Simulation summary

crystal  symmetry  system  functional  remark  result  lab value
BiIn  Pmmn, #59  under biaxial strain of -3% in the (001) plane, other dimensions fixed  RPBE+D3  doubtful  mean Fermi velocity 10.57 10⁵ m/s  -
ZnMg3O4  Pmmm, #47  +1.12% [001]/[100] shear strain  DFT (PBE)  -  mean distance to the nearest neighbour 2.117 Å; shortest distance from Zn to its first shell of neighbours 2.134 Å; longest distance from Zn to its first shell of neighbours 2.182 Å  -
CsBiO3  Pm-3m  -  PW91  -  lowest optical phonon at the zone centre (negative if imaginary) 90.56 cm⁻¹  -
Mo3C2P  R32, #155  -  PET-OMat-S (machine-learned potential)  -  elastic constant C44 163.1 GPa  -
YSc5N6  P2/m  -  hybrid DFT (HSE06)  -  theoretical band gap 0.9 eV  -
RuScP  P-62m, #189  -  DFT (r2SCAN)  -  density of states within about 0.2 eV of the Fermi level 0.295 states/eV per atom  -
Zr2Se3S3  -  two-dimensional crystal  DFT (r2SCAN)  doubtful  ionization energy 5.4 eV  -
Na2TeO3  Pma2  -  DFT (PBEsol)  -  lattice constant a 10.60 Å; lattice constant b 4.821 Å; lattice constant c 3.707 Å; density 3.886 g/cm³; mean distance to the nearest neighbour 2.032 Å; shortest distance from Na to its first shell of neighbours 2.283 Å  -
Sb2S3  R-3m, #166  -  DFT (LDA)  -  volume 23 Å³/atom  Sb2S3 (Pnma): volume 24.37 Å³/atom (diffraction)
Re2O4Cl5  P1  +1.5% biaxial strain in the (001) plane, other dimensions held  HSE06@PBE  -  net moment 0.1 μB/atom  -
PbSi3C2Ge2  P3m1, #156  at 4 GPa  rev-vdW-DF2  doubtful: the k-mesh, or the interpolation on it, may be too coarse  density of states within about 0.2 eV of the Fermi level 0.172 states/eV per atom  -
Ba3Mn4Bi8  P-1  -  DFT (PBE)  -  lattice constant a 7.048 Å; lattice constant b 7.066 Å; lattice constant c 10.17 Å  -
Pd3Cu3Sn2  Pmm2  -  SevenNet-l3i5 (machine-learned potential)  -  volume 16 Å³/atom  -
ZnCaO2  P-6m2, #187  -  DFT (PBE)  -  mean electron mass 0.19 m_e  -
W2S3Se  P3m1  -2.4% biaxial strain in the (0001) plane  GW (G0W0@PBE)  -  theoretical band gap 1.3 eV  -
Zn6SeTe5  Cm, #8  -  PBE+D3  -  theoretical smallest direct gap 1.153 eV  -